MACE-MPA-0 (machine-learned potential) run on TiSiC2 (P3m1), As substituting for C (site 6 of 6), 1 in 24 finished: substitutional energy = 1.2 eV
PBEsol run on (11-20) trigonal HfWCN surface (P3m1), 7.4 Å thick film finished: nearest-neighbor distance averaged over all atoms = 2.099 Å, slab thickness between the outermost nuclei = 6.058 Å, minimum distance between any two atoms = 1.985 Å
LDA run on (1 1 0) cubic AgI surface (Fm-3m), 8.5 Å thick film finished: conduction band minimum below the vacuum level = 4.1 eV
PBEsol run on orthorhombic ordered Sn0.25Ge0.5Si0.25O2 (Imm2), neutral missing Ge atom (site 2 of 2), relative to the pure elements, supercell of 36 atoms finished: E_f = 11.2 eV
PBE0 run on InGaAl4As6 (P2), S substituting for As (next to 4 Al), 1 in 12 (remark: doubtful) finished: net magnetic moment of the simulation cell (spin only) = 0.000 Bohr magnetons, maximum local spin moment = 0.000 Bohr magnetons
r2SCAN run on (11-20) trigonal ordered Cd0.5Zn0.5S0.5Se0.5 surface (P3m1), 4.1 Å thick film (remark: doubtful: it includes the strain energy of another functional's geometry) finished: surface energy σ = 0.3 J m⁻²
PBEsol run on (1 1 1) B32 LiZn surface, 7.0 Å thick film finished: nearest-neighbor distance averaged over all atoms = 2.540 Å, slab thickness between the outermost nuclei = 6.492 Å, minimum distance between any two atoms = 2.494 Å
LDA run on (1 1 1) Ni surface, 4.0 Å thick film (remark: doubtful) finished: magnetization M = 0.7 μB per atom
PBEsol run on tetragonal ordered Ni3Ge0.5Si0.5 (P4/mmm), neutral missing Ge atom, relative to the pure elements, supercell of 32 atoms finished: E_f = 3.5 eV
SCAN run on orthorhombic Ru3Ir5 (Amm2) finished: DOS within ~0.4 eV of E_F = 0.938 states/eV per atom
r2SCAN run on InGa2Al3N6 (Cm), Zn substituting for Ga (site 2 of 2), 1 in 6 (remark: doubtful: the moment doesn't fit the electron count, so bands are partly filled on this k-mesh) finished: calculated widest DOS gap near the Fermi level E_F = 2.186 eV, calculated occupied-unoccupied gap = 0.000 eV
PBEsol run on (10-10) rhombohedral InGaS3 surface (R32), 3.7 Å thick film finished: conduction band minimum below the vacuum level = 4.4 eV
PBE run on cubic AlAg3 (Pm-3m) finished: bulk modulus = 96 GPa
GLLB-SC run on ZnTe finished: calculated smallest direct gap = 1.811 eV; vs expt.: band gap = 2.39 eV (2 K)
PBE run on (1 1 0) bcc Fe surface, 9.8 Å thick film finished: DOS within ~0.2 eV of E_F = 1.128 states/eV per atom, spin polarization P close to the Fermi level = 22.66 %, maximum local spin moment = 2.441 Bohr magnetons
HSE06 run on (0 1 0) orthorhombic TiRuO4 surface (Cmmm), 6.6 Å thick film finished: magnetization M = 0.3 μB per atom